| Formula | Symmetry | System | Theory | Result | expt. |
|---|---|---|---|---|---|
| C2H5F6N2Bi | P21/c, No. 14 | - | PET-MAD-S 1.6+D3(BJ) (machine-learned potential) | bulk modulus B 15 GPa | - |
| YScAl4N6 | Pm, No. 6 | - | DFT-PBEsol | volume 10 A^3/atom | - |
| Y9Al3SO2 | P-3m1 | +1.5% uniaxial strain along [0001], other dimensions held | DFT-r2SCAN | near-Fermi-level density of states (DOS, window half-width ≈ 0.4 eV) 0.635 states/eV per atom; total energy per atom referenced to zero strain 2.195 meV/atom; uniaxial stress (+ tensile, − compressive) 1.912 GPa | - |
| rhombohedral perovskite LaCuO3 | - | (0001) in-plane biaxial strain of +0.5% | DFT-PBEsol | volume 11 A^3/atom | unstrained LaCuO3 (R-3c): volume = 11.54 Å³/atom (diffraction) |
| HfCr4Zn3 | P4/mmm | on the lattice of HfCr4Al3 | DFT-PBEsol | vt (polycrystal) 2.827 km/s; Debye temperature from elastic constants 384.7 K | - |
| Au7Li | I4/mmm, No. 139 | - | BEEF-vdW | ΔHf -0.2 eV/atom | - |
| TiCo2Ga | Fm-3m, No. 225 | - | PET-OMat-S (machine-learned potential) | speed of sound (longitudinal, polycrystalline) 5.972 km/s; vt (polycrystal) 3.178 km/s; Debye temperature from elastic constants 457.4 K | - |
| Ni2InCuSn4 | P-3m1, No. 164 | - | DFT-r2SCAN | near-Fermi-level density of states (DOS, window half-width ≈ 0.2 eV) 0.405 states/eV per atom; GH 40.52 GPa; modulus of elasticity (Hill average) 105.2 GPa; C11 140.4 GPa; C12 67.34 GPa; C13 53.64 GPa | - |